Calculated properties

InGaAl2O6 [R3, no. 146] / SevenNet-0 (machine-learned potential) / atomic volume 10.1 Å³/atom
strontium stannate [Imma, no. 74] / rigid-ion Morse (force field) / atomic volume 13.4 Å³/atom [expt.: SrSnO3 (Pnma): volume = 13.07 Å³/atom (diffraction)]
SnSi3Ge4 [Pmm2, no. 25] / PET-OMat-S (machine-learned potential) / atomic volume 23.7 Å³/atom
NbWAl10 [R-3, no. 148], uniaxial strain ε = +2% along [0001] / r2SCAN meta-GGA / atomic volume 15.7 Å³/atom
Mg2InVO6 [Cc, no. 9] / DFT (PBE) / atomic volume 12.3 Å³/atom
MgHg2PbO4 [Pmmm, no. 47], pressurized to 3 GPa / DFT (PBE) / atomic volume 14.1 Å³/atom
Pb2SeTe [R-3m, no. 166], (0001) plane strained biaxially by +1% / GFN1-xTB (tight binding) / atomic volume 28.1 Å³/atom
AuAlO2 [P3m1, no. 156] / r2SCAN meta-GGA / atomic volume 13.0 Å³/atom
AgAl5S8 [F-43m] / PET-MAD-S 1.6 (machine-learned potential) / atomic volume 18.5 Å³/atom
TaMoB4 [Pmmm, no. 47] / DFT-LDA / atomic volume 8.7 Å³/atom
GaAlO3 [Cc] / DFT (PBE) / atomic volume 13.2 Å³/atom
CdHgSTe [R3m, no. 160], pressurized to 0.5 GPa / r2SCAN meta-GGA / atomic volume 30.1 Å³/atom
Ge2Sn2Se3S [I4/mmm], at 1 GPa / PET-OMAD-S (machine-learned potential) / atomic volume 23.0 Å³/atom
rocksalt niobium carbide [Fm-3m, no. 225] / PET-OMat-S (machine-learned potential) / atomic volume 11.4 Å³/atom [expt.: volume = 11.16 Å³/atom (diffraction)]
BaSrRu2O6 [P4/mmm, no. 123], (001) plane strained biaxially by -3% / DFT (PBE) / atomic volume 12.5 Å³/atom
rocksalt zinc oxide [Fm-3m, no. 225] / rigid-ion Morse (force field) / atomic volume 9.1 Å³/atom [expt.: ZnO (P63mc): volume = 11.90 Å³/atom (293 K, diffraction)]
Mo2SeTe3 [P2_1/m, no. 11] / rev-vdW-DF2 / atomic volume 24.6 Å³/atom
Sn3GeO8 [Immm, no. 71] / DFT (PBE) / atomic volume 11.9 Å³/atom
Ge7C [P3m1], +1.6% biaxial strain in the (0001) plane / DFT (PBEsol) / atomic volume 20.7 Å³/atom
GeSi3C4 [P3m1, no. 156], (0001) plane strained biaxially by -1.5% / r2SCAN meta-GGA / atomic volume 10.4 Å³/atom
cubic perovskite barium stannate / MACE-MPA-0 (machine-learned potential) / atomic volume 14.6 Å³/atom [expt.: volume = 13.87 Å³/atom (diffraction)]
ZnPtF6 [R-3, no. 148], uniaxial strain ε = -1% along [11-20] / DFT (PBEsol) / atomic volume 12.3 Å³/atom [expt.: unstrained ZnPtF6 (R-3): volume = 12.37 Å³/atom (diffraction)]
ZrPtS4 [P2/m, no. 10], uniaxial strain ε = -2% along [010] / PET-OMAD-S+D3(BJ) (machine-learned potential) / atomic volume 18.2 Å³/atom
HgTe [P3221] / DFT (PBE) / atomic volume 33.5 Å³/atom [expt.: HgTe (F-43m): volume = 33.85 Å³/atom (diffraction)]
YIn2AlO6 [R3, no. 146], uniaxial strain ε = +0.8% along [0001] / DFT (PBEsol) / atomic volume 12.0 Å³/atom
Pb2SSe [P-1, no. 2] / PET-OMAD-S (machine-learned potential) / atomic volume 27.1 Å³/atom
Sr2Co2O5 [P4/mmm, no. 123], NM calculation / DFT (PBE) / atomic volume 12.1 Å³/atom [expt.: Sr2Co2O5 (Ima2): volume = 13.36 Å³/atom (diffraction)]
potassium hexachloroniobate(V) [F-43m, no. 216] / SevenNet-l3i5+D3(BJ) (machine-learned potential) / atomic volume 29.8 Å³/atom
TiNb2Mo5 [Cm, no. 8], (001) plane strained biaxially by -1.6% / DFT (PBE) / atomic volume 16.0 Å³/atom
Pt3S2Se4 [C2/m, no. 12], (001) plane strained biaxially by -0.8% / PET-MAD-S 1.6+D3(BJ) (machine-learned potential) (remark: doubtful: it relaxed to a cell whose proportions differ from the given one's by over 8%) / atomic volume 20.2 Å³/atom
Cd3HgTe4 [Cm], -0.5% biaxial strain in the (010) plane / Stillinger-Weber (force field) / atomic volume 33.7 Å³/atom
antifluorite Mg2Ge [Fm-3m] / vdW-DF-cx / atomic volume 22.2 Å³/atom